Formula & Symmetry & System & Method & Remark & Calculated Eg^dir [eV] & measured \\
\hline
PbSnS2 (10-10) & P-3m1 & 8.3 Å thick layer & DFT-PBEsol & doubtful: the cells may differ in a second way, such as a distortion that only some of them made, so their differences needn't come from the stated change & 0.381 & - \\
InAl4N2P3 (11-20) & R3m & 3.6 Å thick layer & hybrid DFT (HSE06) & - & 2.837 & - \\
KHS & R3m & (11-20) surface, 7.4 Å film & hybrid DFT (HSE06) & - & 3.953 & - \\
KNa2VO4 & I-42m & - & GW (G0W0@PBEsol) & - & 7.104 & - \\
Cd3HgS2Se2 (11-20) & R3m & 4.2 Å thick layer & HSE12 & - & 2.913 & - \\
uranium trioxide (100) & P2_12_12_1 & 5.2 Å thick layer & HISS & - & 5.057 & bulk UO3 (P21): band gap = 2.17 eV (experimental value quoted from Idriss) \\
CaSnF6 (001) & Fm-3m & 8.4 Å thick layer & hybrid DFT (HSE06) & - & 7.608 & - \\
cubic barium calcium tungstate (110) & - & 5.9 Å thick layer & HISS+SOC & - & 4.398 & bulk Ba2CaWO6 (I4/m): optical gap = 3.6 eV (at room temperature, from the onset of optical absorption) \\
HgZn3S3Te (11-20) & P3m1 & 6.0 Å thick layer & EV93 & - & 1.953 & - \\
Ba2OHI & - & thin film exposing the (100) face, ca. 12 Å thick, in the ordered crystal's own setting, outermost Ba sites occupied by Pb & hybrid DFT (HSE06) & - & 3.109 & - \\
In2Te3 & R-3c & (10-11) surface, 9.2 Å film & DFT-PBEsol & - & 0.747 & bulk In2Te3 (F-43m): smallest direct gap = 1.14 eV (298 K) \\
MgTiIrGa & F-43m & - & hybrid DFT (HSE06) & - & 1.730 & - \\